First-principles data

crystal; theory; volume per atom [Å^3/atom]; measured
stibiocolumbite (NbSbO4); r²SCAN; 14; volume = 13.47 Å³/atom (diffraction)